| crystal | space group | system | experimental value | functional | remark | highest zone-center phonon frequency [cm-1] |
|---|---|---|---|---|---|---|
| Ba₂OsBiO₆ | R-3, rhombohedral | - | - | DFT-HSE06 | not the ground state; without LO-TO splitting | 756 |
| rhombohedral WS₂ | - | uniaxial strain ∥ [1-100]: -1.2% | WS2 (P63/mmc): highest zone-centre phonon 438 cm⁻¹ (at 300 K, by infrared reflectance, on a pressed pellet) | rev-vdW-DF2 | without LO-TO splitting | 428 |
| Ge7C | Cm | - | - | DFT-r2SCAN | without LO-TO splitting | 622 |
| Zr₆WPt | I4/mmm, tetragonal | - | - | MACE-MPA-0 (machine-learned potential) | without LO-TO splitting | 176 |